Calculated properties

## NiCrO₄ in Cmcm
r2SCAN results
maximum atomic magnetic moment μ_max: 1.57 Bohr magnetons
magnetic polarization J: 0.00 T
ferromagnetic stabilization energy relative to the lowest competing magnetic order: -15 meV per magnetic atom

## YCoC in P42/mmc
r2SCAN results
maximum atomic magnetic moment μ_max: 1.31 Bohr magnetons
magnetic polarization J: 0.00 T
abs((N_↑ − N_↓)/(N_↑ + N_↓)) at EF: 0.00 %
ferromagnetic stabilization energy relative to the lowest competing magnetic order: -61 meV per magnetic atom

## RbCrVO₃F₃ in P2₁/m
HSE06 results
remark: the magnetic order is undecided
maximum atomic magnetic moment μ_max: 2.40 Bohr magnetons
magnetic polarization J: 0.27 T
ferromagnetic stabilization energy relative to the lowest competing magnetic order: 0.0 meV per magnetic atom

## Ti₂NbGaH in P4/mmm
r2SCAN results
maximum atomic magnetic moment μ_max: 0.09 Bohr magnetons
magnetic polarization J: 0.06 T
abs((N_↑ − N_↓)/(N_↑ + N_↓)) at EF: 25 %

## Ca₄FeO₅ in C2/m
r2SCAN+U results
remark: the magnetic order is undecided
maximum atomic magnetic moment μ_max: 3.55 Bohr magnetons
magnetic polarization J: 0.36 T
ferromagnetic stabilization energy relative to the lowest competing magnetic order: 0.0 meV per magnetic atom

## NiCr₂GeO₆ in R3
r2SCAN+U results
maximum atomic magnetic moment μ_max: 2.42 Bohr magnetons
magnetic polarization J: 0.00 T
ferromagnetic stabilization energy relative to the lowest competing magnetic order: -54 meV per magnetic atom

## Cs₄CaP in P4/nmm
r2SCAN results
remark: the magnetic order is undecided
maximum atomic magnetic moment μ_max: 0.06 Bohr magnetons
magnetic polarization J: 0.01 T
abs((N_↑ − N_↓)/(N_↑ + N_↓)) at EF: 22 %

## fresnoite-type K₂V₃O₈
HSE06 results
remark: the magnetic order is undecided
maximum atomic magnetic moment μ_max: 0.67 Bohr magnetons
magnetic polarization J: 0.05 T
ferromagnetic stabilization energy relative to the lowest competing magnetic order: 0.0 meV per magnetic atom
measured: ordered moment = 0.72 μB (single crystal, for V, 1.6 K, single-crystal neutron diffraction)

## Ti₂Ta₃V₃O₁₆ in P1
r2SCAN results
remark: the magnetic order is undecided
maximum atomic magnetic moment μ_max: 1.50 Bohr magnetons
magnetic polarization J: 0.00 T
ferromagnetic stabilization energy relative to the lowest competing magnetic order: -4 meV per magnetic atom

## CaLaRu in P4/mmm
r2SCAN results
remark: the magnetic order is undecided
maximum atomic magnetic moment μ_max: 0.03 Bohr magnetons
magnetic polarization J: 0.02 T
abs((N_↑ − N_↓)/(N_↑ + N_↓)) at EF: 15 %

## GaV₂O₄ in I4₁/amd
r2SCAN results
maximum atomic magnetic moment μ_max: 1.78 Bohr magnetons
magnetic polarization J: 0.00 T
abs((N_↑ − N_↓)/(N_↑ + N_↓)) at EF: 0.00 %
ferromagnetic stabilization energy relative to the lowest competing magnetic order: -186 meV per magnetic atom

## NbS₂ in P6₃/mmc
r2SCAN+rVV10 results
maximum atomic magnetic moment μ_max: 0.37 Bohr magnetons
magnetic polarization J: 0.00 T
abs((N_↑ − N_↓)/(N_↑ + N_↓)) at EF: 0.00 %
ferromagnetic stabilization energy relative to the lowest competing magnetic order: -11.6 meV per magnetic atom

## La2NpO4S in P4/mmm
r2SCAN+U results
remark: the magnetic order is undecided
maximum atomic magnetic moment μ_max: 2.69 Bohr magnetons
magnetic polarization J: 0.25 T
ferromagnetic stabilization energy relative to the lowest competing magnetic order: 0.0 meV per magnetic atom

## Y₄PtS₂ in Cmcm
r2SCAN+rVV10 results
remark: the magnetic order is undecided
maximum atomic magnetic moment μ_max: 0.04 Bohr magnetons
magnetic polarization J: 0.03 T
abs((N_↑ − N_↓)/(N_↑ + N_↓)) at EF: 6 %

## Cs7Rb2OTe in Cmcm
r2SCAN results
remark: the magnetic order is undecided
maximum atomic magnetic moment μ_max: 0.03 Bohr magnetons
magnetic polarization J: 0.01 T
abs((N_↑ − N_↓)/(N_↑ + N_↓)) at EF: 9 %

## LiMgTiWO6 in R3
r2SCAN+rVV10 results
maximum atomic magnetic moment μ_max: 0.30 Bohr magnetons
magnetic polarization J: 0.11 T
abs((N_↑ − N_↓)/(N_↑ + N_↓)) at EF: 89 %
ferromagnetic stabilization energy relative to the lowest competing magnetic order: 6.7 meV per magnetic atom

## Tm₆TaO₁₂ in R-3
r2SCAN results
remark: 4f moments left out
maximum atomic magnetic moment μ_max: 0.16 Bohr magnetons
magnetic polarization J: 0.05 T
abs((N_↑ − N_↓)/(N_↑ + N_↓)) at EF: 100 %
ferromagnetic stabilization energy relative to the lowest competing magnetic order: 15 meV per magnetic atom

## Sr6Ni5O15 in P321
r2SCAN+U results
remark: the magnetic order is undecided
maximum atomic magnetic moment μ_max: 1.69 Bohr magnetons
magnetic polarization J: 0.07 T
ferromagnetic stabilization energy relative to the lowest competing magnetic order: 0.0 meV per magnetic atom

## NiPSe3 in C2/m
r2SCAN+rVV10 results
maximum atomic magnetic moment μ_max: 1.32 Bohr magnetons
magnetic polarization J: 0.00 T
ferromagnetic stabilization energy relative to the lowest competing magnetic order: -63 meV per magnetic atom

## Co₂PtAl₃ in P-3m1
r2SCAN results
remark: the magnetic order is undecided
maximum atomic magnetic moment μ_max: 1.15 Bohr magnetons
magnetic polarization J: 0.00 T
abs((N_↑ − N_↓)/(N_↑ + N_↓)) at EF: 0.00 %
ferromagnetic stabilization energy relative to the lowest competing magnetic order: -2 meV per magnetic atom

## KFeSiO₄ in P2₁
r2SCAN+U+rVV10 results
maximum atomic magnetic moment μ_max: 3.84 Bohr magnetons
magnetic polarization J: 0.00 T
ferromagnetic stabilization energy relative to the lowest competing magnetic order: -17 meV per magnetic atom

## TaS₂ in P6₃/mmc
r2SCAN results
remark: the magnetic order is undecided
maximum atomic magnetic moment μ_max: 0.33 Bohr magnetons
magnetic polarization J: 0.14 T
abs((N_↑ − N_↓)/(N_↑ + N_↓)) at EF: 55 %
ferromagnetic stabilization energy relative to the lowest competing magnetic order: 1 meV per magnetic atom

## Mg₆CoO₈ in Fm-3m
r2SCAN+U results
maximum atomic magnetic moment μ_max: 1.05 Bohr magnetons
magnetic polarization J: 0.00 T
ferromagnetic stabilization energy relative to the lowest competing magnetic order: -1 meV per magnetic atom

## TiV₂O₆ in P4₂/mnm
r2SCAN+U results
maximum atomic magnetic moment μ_max: 0.83 Bohr magnetons
magnetic polarization J: 0.26 T
ferromagnetic stabilization energy relative to the lowest competing magnetic order: 5 meV per magnetic atom

## CrO2 in I4/m
r2SCAN+rVV10 results
maximum atomic magnetic moment μ_max: 1.79 Bohr magnetons
magnetic polarization J: 0.68 T
abs((N_↑ − N_↓)/(N_↑ + N_↓)) at EF: 100 %
ferromagnetic stabilization energy relative to the lowest competing magnetic order: 50 meV per magnetic atom
measured: CrO2 (rutile, P42/mnm): saturation magnetisation = 0.647 T (293 K)

## VO₂ in P4/nmm
r2SCAN+D4 results
maximum atomic magnetic moment μ_max: 0.65 Bohr magnetons
magnetic polarization J: 0.00 T
ferromagnetic stabilization energy relative to the lowest competing magnetic order: -50 meV per magnetic atom

## CaCuNiO4 in Pnma
r2SCAN results
remark: the magnetic order is undecided
maximum atomic magnetic moment μ_max: 0.90 Bohr magnetons
magnetic polarization J: 0.17 T
abs((N_↑ − N_↓)/(N_↑ + N_↓)) at EF: 100 %
ferromagnetic stabilization energy relative to the lowest competing magnetic order: -96 meV per magnetic atom

## Cs₂CoSnO₄ in I-4
r2SCAN+U results
remark: the magnetic order is undecided
maximum atomic magnetic moment μ_max: 2.50 Bohr magnetons
magnetic polarization J: 0.00 T
ferromagnetic stabilization energy relative to the lowest competing magnetic order: 0.0 meV per magnetic atom

## NbVO₃F in Cc
r2SCAN+U results
maximum atomic magnetic moment μ_max: 2.09 Bohr magnetons
magnetic polarization J: 0.00 T
ferromagnetic stabilization energy relative to the lowest competing magnetic order: -1 meV per magnetic atom

## YPtRh₂O₆ in Cmmm
r2SCAN results
remark: the magnetic order is undecided
maximum atomic magnetic moment μ_max: 0.14 Bohr magnetons
magnetic polarization J: 0.06 T
abs((N_↑ − N_↓)/(N_↑ + N_↓)) at EF: 62 %

## LiBa₄CrRe₂O₁₂ in R-3m
r2SCAN+U results
maximum atomic magnetic moment μ_max: 2.32 Bohr magnetons
magnetic polarization J: 0.04 T
abs((N_↑ − N_↓)/(N_↑ + N_↓)) at EF: 100 %
ferromagnetic stabilization energy relative to the lowest competing magnetic order: 18 meV per magnetic atom

## TiCoBe2 in I4/mmm
r2SCAN results
maximum atomic magnetic moment μ_max: 1.07 Bohr magnetons
magnetic polarization J: 0.00 T
abs((N_↑ − N_↓)/(N_↑ + N_↓)) at EF: 0.00 %
ferromagnetic stabilization energy relative to the lowest competing magnetic order: -37 meV per magnetic atom